First-principles data

Within GGA-PBE, a (001)-oriented surface of indium bismuthide in P4/nmm (10.0 Å thick film) is found to have a work function of 4.35 eV. A (10-10)-oriented surface of CInZr2 MAX phase (5.8 Å thick film) was studied in r²SCAN, where its work function equals 4.17 eV. Within optB86b-vdW, a (11-20)-oriented surface of Al4PdZn in R-3m (8.3 Å thick film) is found to have a work function of 4.56 eV. Within GGA-PBEsol, a (110) slab of cobalt aluminide (thickness ≈ 8 Å, Ru substituted for the outermost Al) is found to have a work function of 5.34 eV. Within GGA-PBEsol, a (001)-oriented surface of cubic palladium diselenide (12.5 Å thick film) is found to have a work function of 5.00 eV. As measured, PdSe2 (puckered pentagonal layered, Pbca) has a work function of 4.88 eV (film, 20 layers, Kelvin probe force microscopy). Within GGA-PBEsol, a (001)-oriented surface of bcc indium (7.4 Å thick film) is found to have a work function of 4.17 eV. In the lab, In (I4/mmm) shows a work function of 4.2 eV (clean surface in vacuum). Within PBE+D4, a (010)-oriented surface of Ag2CuSb in Pmn21 (10.3 Å thick film) is found to have a work function of 4.45 eV. A (0001)-oriented surface of hcp silver (9.5 Å thick film) was studied in DFT-LDA (remark: doubtful: the k-mesh, or the interpolation on it, may be too coarse), where its work function equals 4.89 eV. Experimentally, Ag (Fm-3m) has a work function of 4.6 eV. Within vdW-DF-cx, a (100)-oriented surface of Ge2NiPt in Pmn21 (5.4 Å thick film) is found to have a work function of 4.71 eV. Within revPBE, a (111)-oriented surface of manganese in Fm-3m (14.2 Å thick film) (remark: doubtful) is found to have a work function of 4.91 eV. In experiments on Mn (I-43m), the work function is 3.76 eV (photoelectric). A (11-20)-oriented surface of AsBiNi2 in P-6m2 (3.8 Å thick film) was studied in GGA-PBE, where its work function equals 4.09 eV. Within WC, a (10-10) film of MnSb (about 10 Å thick) is found to have a work function of 4.59 eV.